Simulation summary

Compound	Symmetry	Case	Functional	Remark	Result	measured
Hf3S3SeTe2	P31m	-	DFT (LDA)	-	formation enthalpy -1.33 eV per atom	-
In-Sn-Pb compound In2SnPb	I-4m2, #119	-	r2SCAN+rVV10	-	DOS near EF (about ±0.2 eV) 0.517 states/eV per atom	-
Nb-Ni-Cu-Al compound NbNiCuAl	F-43m, #216	-	SCAN	-	V/N 13.4 Å³ per atom	-
calcium silver tin selenide CaAg2SnSe4	I-4, #82	-	GW (G0W0@r2SCAN)	-	calculated min. direct gap 1.593 eV	-
Nb-Ta-Cr compound NbTaCr	Imma, #74	-	WC	-	DOS near EF (about ±0.2 eV) 0.548 states/eV per atom	-
SrBiAsO6	P312, #149	ε_biax = -2.4% in the (0001) plane	PET-OMAD-S (machine-learned potential)	-	E_strained − E_unstrained 13.86 meV per atom; mean in-plane stress (negative in compression) -6.596 GPa	-
sodium silver beryllium antimonide NaAgBe2Sb2	C2/m, #12	-	DFT (PBEsol)	-	a 7.173 Å; lattice parameter b 4.144 Å; c 8.131 Å; crystal density 5.392 g/cm³; average nearest-neighbor distance ⟨dNN⟩ 2.646 Å; average bond length from Ag to its 6 closest atoms 2.661 Å	-
ordered BeSn0.5Si0.5As2	I-4, #82	ε_biax = +1.6% in the (110) plane, all other strains zero	PET-OMat-S (machine-learned potential)	without LO-TO splitting	highest phonon wavenumber at q = 0 (without LO–TO splitting) 514 cm⁻¹	-
stannite Cu2ZnGeSe4	I-42m	+1.8% shear strain between [001] and [100]	DFT (r2SCAN)	-	lowest optical phonon frequency at Γ (imaginary shown as negative) 62.66 cm⁻¹	-
CaSnTeO6	P312	-	TPSS	-	electron band mass 0.42 mₑ	-
Cu3Au3Ga2	Fmmm	-	PET-OMAD-S (machine-learned potential)	-	formation enthalpy -0.09 eV per atom	-
potassium nickel chloride K2NiCl4	P4/mmm, #123	lattice parameters set to K2PtCl4 values	MS-B86bl	-	calculated min. direct gap 0.995 eV	-
gallium antimonide GaSb	Pa-3, #205	-	DFT (r2SCAN)	metallic, and in good metals electrons carry most of the heat; the lattice part leaves out scattering by electrons, so may be too high	lowest optical phonon frequency at Γ (imaginary shown as negative) 50.33 cm⁻¹; Tr(κL)/3 at 300 K 11.05 W m-1 K-1; Tr(κL)/3 at 300 K with zero isotopic mass variance 11.16 W m-1 K-1	GaSb (zincblende, F-43m): thermal conductivity = 0.32 W/(cm K) (single crystal, 300 K)
ordered SnSe0.8Te0.2	R-3m, #166	-	DFT (r2SCAN)	-	lowest optical phonon frequency at Γ (imaginary shown as negative) -53.34 cm⁻¹	-
ordered Hf0.75Ti0.25O2	I-42m, #121	-	PET-OMAD-S (machine-learned potential)	without LO-TO splitting	highest phonon wavenumber at q = 0 (without LO–TO splitting) 733 cm⁻¹	-
yttrium carbide YC8	P6/mmm, #191	-	optB86b-vdW	-	formation enthalpy -0.04 eV per atom	-
calcium lutetium sulfide CaLuS2	P4/mmm, #123	-	PET-OMAD-S (machine-learned potential)	-	c44 26.15 GPa; Hill-averaged Poisson ratio 0.288; speed of sound (longitudinal, polycrystalline) 4.632 km s⁻¹; transverse sound velocity vt of the polycrystalline aggregate 2.528 km s⁻¹; Debye characteristic temperature from elastic data 308.0 K	-
tungsten silicide WSi2	Fddd, #70	-	DFT (PBEsol)	-	V/N 13.3 Å³ per atom	WSi2 (I4/mmm): volume = 13.48 Å³/atom (diffraction)
ZrOsIrAl	F-43m	-	DFT (r2SCAN)	-	formation enthalpy -0.86 eV per atom	-
indium vanadium oxide InVO4	I4_1/a, #88	-	CAM-B3LYP	-	lowest optical phonon frequency at Γ (imaginary shown as negative) 98.20 cm⁻¹	-
ordered BaRhSi1.5Ge1.5	C2, #5	-	DFT (r2SCAN)	-	formation enthalpy -0.57 eV per atom	-
Pb4SnSTe4	R3m	-	HSE03	-	calculated min. direct gap 0.650 eV	-
ScGa4AlP6	P3m1	-	DFT (r2SCAN)	-	crystal density 3.502 g/cm³; average nearest-neighbor distance ⟨dNN⟩ 2.379 Å; a 3.890 Å; c 19.42 Å; mean Sc-site bond distance (CN = 4) 2.526 Å	-
Y-V-Ir-Al compound YVIr2Al	I-4m2, #119	-	MACE-MPA-0 (machine-learned potential)	-	c44 42.80 GPa; Hill-averaged Poisson ratio 0.370	-
MnP-type WP	Pnma, #62	-	AM05	-	V/N 14.3 Å³ per atom	volume = 14.39 Å³/atom (diffraction)
AgGaGeSe4	I-4	-	DFT (r2SCAN)	-	electron band mass 0.18 mₑ	-
lanthanum cobalt arsenide LaCoAs	I4_1md, #109	-	SCAN+rVV10	-	DOS near EF (about ±0.2 eV) 0.076 states/eV per atom; electron spin polarization in an energy window around EF 25.72 %; largest local magnetic moment (spin contribution) 1.501 μB	-
La-Rh-Ag compound La2Rh2Ag	P2/m, #10	ε_biax = +2.4% in the (001) plane	DFT (r2SCAN)	-	lowest optical phonon frequency at Γ (imaginary shown as negative) 38.91 cm⁻¹	-
Sc-Ni-Zn compound ScNiZn4	P-6m2, #187	lattice parameters set to YNiZn4 values	DFT (r2SCAN)	-	bulk resistivity at room temperature 49.3 μΩ cm	-
ordered Mg0.25Hg0.25Zn0.5Te	Cm, #8	-	DFT (r2SCAN)	-	V/N 31.5 Å³ per atom	-
ordered Hf0.5Zr0.5O2	P2_1/m, #11	-	DD-r2SCANH	-	calculated min. direct gap 6.840 eV	-
SrH2PbO2Cl2	Cm, #8	-	HSE06+BSE	-	EB of the lowest-lying direct exciton 0.674 eV; optical gap (lowest bright exciton) 3.972 eV; index of refraction n at a wavelength of 589 nm accounting for electron-hole attraction 2.099	-